{"compound": "Cu2AgAsS4", "space_group": "I-42m", "system": "(102) facet", "method": "r2SCAN", "surface formation energy [J/m²]": 0.4}
{"compound": "iron boride (FeB3)", "space_group": "P2_1/m", "method": "PBEsol", "net magnetic moment μ [μB/atom]": 0.0}
{"compound": "ZnGeO2", "space_group": "Pc", "method": "r2SCAN", "ρ [g/cc]": 4.85, "energy relative to competing phases [meV per atom]": 48, "cohesive energy per atom [eV/atom]": 4.24}
{"compound": "cesium mercury phosphide (Cs4HgP2)", "space_group": "R-3m", "system": "start: r²SCAN", "method": "GW (G0W0@r²SCAN)", "calculated bandgap energy [eV]": 1.7}
{"compound": "W2Cr2InO3F9", "space_group": "R32", "method": "r²SCAN+U", "volume per atom [Å^3/atom]": 13}
{"compound": "Bi4TeS5", "space_group": "Cmc2_1", "method": "r²SCAN+rVV10", "volume per atom [Å^3/atom]": 27}
{"compound": "SnGeS3", "space_group": "P2_1/m", "expt.": "SnGeS3 (P21/c): band gap = 2.23 eV", "method": "rev-vdW-DF2", "calculated bandgap energy [eV]": 0.7}
{"compound": "BiLa4O4I", "space_group": "Cmmm", "system": "(201) facet", "method": "r2SCAN", "surface formation energy [J/m²]": 0.8}
{"compound": "TaMnAl", "space_group": "Cmcm", "system": "(100) surface", "method": "r2SCAN", "surface formation energy [J/m²]": 2.3}
{"compound": "aluminum bismuth arsenide (Al2BiAs)", "space_group": "I-42d", "method": "AFQMC on cohesion (against r²SCAN+rVV10)", "AFQMC correction to the cohesive energy [eV/atom]": -0.06}
{"compound": "nickel tungsten oxide (Ni2WO5)", "space_group": "P-1", "method": "r²SCAN+rVV10", "ρ [g/cc]": 7.55, "energy relative to competing phases [meV per atom]": 29, "cohesive energy per atom [eV/atom]": 5.86}
{"compound": "BaCO3", "space_group": "Cmcm", "method": "r2SCAN", "calculated smallest direct gap [eV]": 4.88}